Formula	Space group	Case	measured	Functional	Remark	Result
Zn2CdMnO4	Pm	-	-	MACE-MPA-0 (machine-learned potential)	-	isotropic shear modulus μ (Hill approximation) 29.18 GPa; modulus of elasticity (Hill average) 80.65 GPa; Poisson's ratio (Voigt–Reuss–Hill average) 0.382; longitudinal wave velocity of the polycrystalline aggregate 5.317 km s⁻¹; vt (polycrystal) 2.324 km s⁻¹; Debye temperature from elastic constants 324.8 K
AlGa2ScN4	P3m1	+1.2% equibiaxial strain in (0001)	-	PET-OMat-S (machine-learned potential)	-	cell volume per atom 12 A^3/atom
NbBiO4	Cmmm	-	NbBiO4 (P-1): band gap 3.36 eV (powder, diffuse reflectance)	HSE03	-	theoretical smallest valence-to-conduction band gap at the same k-point 2.190 eV
Cu5IrFe2	I4/mmm	at 8 GPa	-	MACE-MPA-0 (machine-learned potential)	-	cell volume per atom 12 A^3/atom
ordered TiSi0.75Ge0.25	P2/m	-1.5% [100] uniaxial strain	-	DFT (PBE)	-	cell volume per atom 15 A^3/atom
HfSSe	-	sheet, under an in-plane biaxial strain of +0.75%	-	DFT (PBE)	-	EA 4.9 eV
wurtzite GaAs	P63mc	[0001] axis strained by +3.6%, remaining dimensions unchanged	-	AM05	-	frequency of the lowest Γ-point optical mode (negative values denote imaginary frequencies) 60.04 1/cm
wurtzite AlSb	P63mc	-1.5% equibiaxial strain in (0001)	unstrained AlSb (zincblende, F-43m): hole mass 0.4 m_e (300 K)	DFT-LDA	-	hole conductivity effective mass (directional harmonic mean) 0.233 mₑ; strain-induced change in total energy 5.249 meV per atom; mean in-plane normal stress in the tension-positive convention -2.017 GPa
ordered Ta0.5Nb0.5P	Imm2	-	-	PET-OMat-S+D3(BJ) (machine-learned potential)	-	compression modulus 208 GPa
BaNi2As2	C2/m	+1% biaxial strain in the (001) plane	-	DFT (PBE)	-	DOS near EF (about ±0.2 eV) 0.759 states/eV per atom; strain-induced change in total energy 1.301 meV per atom; mean in-plane normal stress in the tension-positive convention 1.088 GPa
η2-CuAl	C2/m	+0.8% equibiaxial strain in (100)	-	DFT (PBE)	-	DOS near EF (about ±0.2 eV) 0.218 states/eV per atom; strain-induced change in total energy 1.424 meV per atom; mean in-plane normal stress in the tension-positive convention 1.757 GPa
PdK2Cl4	P4/mmm	+1.5% (001) biaxial strain, out-of-plane dimension fixed	-	DFT (PBEsol)	-	frequency of the lowest Γ-point optical mode (negative values denote imaginary frequencies) 71.88 1/cm
SnCd4SeTe4	P4mm	-	-	DFT-LDA	doubtful: the cell's symmetry or starting geometry may have kept it from a lower structure	DOS near EF (about ±0.2 eV) 0.587 states/eV per atom
NbTiPb2O6	P4/mmm	-	-	DFT (PBEsol)	-	DOS near EF (about ±0.2 eV) 0.242 states/eV per atom
Mo4TaTi	Amm2	[001] axis strained by +2.4%, remaining dimensions unchanged	-	AM05	-	DOS near EF (about ±0.2 eV) 0.679 states/eV per atom
AlGa5N6	P3m1	-3.6% equibiaxial strain in (10-10)	-	SevenNet-0 (machine-learned potential)	-	cell volume per atom 11 A^3/atom
MoTaC2	C2/m	-	-	PET-MAD-S 1.6 (machine-learned potential)	-	frequency of the lowest Γ-point optical mode (negative values denote imaginary frequencies) -83.27 1/cm
SnTiBa2O6	P4/mmm	-	-	WC	doubtful: it includes the strain energy of another functional's geometry	formation energy -2.8 eV atom⁻¹
WPI	P-6m2	-	-	DFT-LDA	-	compression modulus 82 GPa
GeSc2Te4	R-3m	-	-	DFT-LDA	-	theoretical smallest valence-to-conduction band gap at the same k-point 0.915 eV
GeWS2Te2	P3m1	-	-	DFT (PBE)	-	DOS near EF (about ±0.2 eV) 0.585 states/eV per atom
FeSe	R-3m	on the lattice of MnSe	-	DFT (PBE)	-	net magnetic moment μ 0.0 Bohr magnetons per atom
ReWNbS6	-	sheet, uniaxially strained in-plane by +0.5%, normal to a shortest lattice vector	-	DFT (PBE)	-	unit cell dimension a 3.203 Å; lattice constant b 16.73 Å; average nearest-neighbor distance 2.414 Å; thickness excluding van der Waals radii 3.206 Å; minimum distance from Nb to its nearest neighbors 2.463 Å; longest Nb–X distance (X = first-shell neighbor) 2.463 Å
Al2GaInN4	P-42m	shear strain of +2.25% between the [110] and [001] directions	-	r²SCAN+D3(BJ)	-	effective mass of electrons 0.23 mₑ